Computed values

[r2SCAN meta-GGA] half-Heusler MnNiSb (F-43m): average volume per atom = 17.0 Å^3/atom [measured: volume = 17.23 Å³/atom (diffraction)]
[r2SCAN meta-GGA] In3O5 (#14): average volume per atom = 13.8 Å^3/atom